We ran r²SCAN on In (space group Im-3m) and found that its average volume per atom is 26.4 Å³ per atom. When In (I4/mmm) is measured, the volume is 26.14 Å³/atom (diffraction).